First-principles data

1. tetragonal lutetium nickel borocarbide in I4/mmm: RPBE theoretical band gap 0.00 eV; vs experiment: band gap 0 eV (a metal, no gap)
2. cubic PbSrTi2O6 in Fm-3m: PBE energy of formation -2.69 eV/atom
3. monoclinic Co2Ni2GeSi3 in Pm: SevenNet-0 (machine-learned potential) energy of formation -0.48 eV/atom
4. tetragonal V13Co3 in P4/mmm: PBEsol density 7.125 g/cm³, mean distance to the nearest neighbour 2.507 Å, lattice constant a 5.783 Å, lattice constant c 5.847 Å, mean distance from the Co site to its 8 nearest neighbours 2.509 Å
5. orthorhombic SrPbAsBr in Pmm2, with the lattice vectors of SrPbAsI: HSE06@PBE theoretical smallest direct gap 1.606 eV
6. orthorhombic tantala in Pmmn, biaxial ε∥ = +1%, (100) plane: PBE (remark: doubtful) hole mass (harmonic mean over directions) 2.243 m_e
7. MgCd2ZnS4 in Cm: PBEsol volume 22.7 Å³/atom
8. tetragonal YScAl2N4 in P4/mmm: PBEsol lattice constant a 3.151 Å, lattice constant c 8.841 Å, density 4.612 g/cm³, mean distance to the nearest neighbour 2.137 Å
9. tetragonal K2Mg2SbBi in P4mm: PBE energy of formation -0.54 eV/atom
10. trigonal SnSi2C3 in P3m1: LDA (remark: doubtful: it includes the strain energy of another functional's geometry) energy of formation 0.53 eV/atom
11. orthorhombic tungsten(VI) oxide in Cmcm, +3.6% uniaxial deformation along [001]: PBEsol theoretical smallest direct gap 1.013 eV; vs experiment: unstrained WO3 (P21/c): smallest direct gap 3.5 eV (direct optical gap, photoelectrochemical)
12. MgS in P63mc: PBEsol theoretical band gap 3.33 eV
13. HfTiO4 in Cm, +3% biaxial strain in the (010) plane: PW91 (remark: doubtful) mean electron mass 4.67 m_e
14. tetragonal NiCu4Zn5 in P4/mmm: PET-OMat-S (machine-learned potential) elastic constant C44 78.23 GPa
15. orthorhombic TaRuIrCo in Pmmm: PET-OMat-S (machine-learned potential) volume 14.0 Å³/atom
16. type-VIII clathrate silicon, +3.6% uniaxial deformation along [001]: PBE volume 22.8 Å³/atom; vs experiment: unstrained Si (Fd-3m): volume 20.02 Å³/atom (300 K, diffraction)
17. ZrCu in Pm-3m, +1.5% biaxial strain in the (001) plane, other dimensions held: TPSS density of states within about 0.2 eV of the Fermi level 1.411 states/eV per atom, mean Fermi velocity 2.883 10⁵ m/s
18. rhombohedral zinc germanium nitride in R3m: PBEsol lowest optical phonon at the zone centre (negative if imaginary) 119.6 cm⁻¹
19. Mg2CdSn5Se8 in Pm: r2SCAN (remark: doubtful: it includes the strain energy of another functional's geometry) energy of formation -0.65 eV/atom
20. 3R-MoSSe: optB88-vdW bulk modulus 52 GPa
21. trigonal Cu2GaInO4 in P-3m1: PBEsol theoretical band gap 0.46 eV
22. hexagonal Pd2Cd in P6_3/mmc: PBE density of states within about 0.4 eV of the Fermi level 0.617 states/eV per atom
23. tetragonal W3MoO12 in P4: LDA (remark: doubtful: it includes the strain energy of another functional's geometry) energy of formation -2.46 eV/atom
24. tetragonal SnGeSeTe in P4/mmm: PBE theoretical band gap 0.00 eV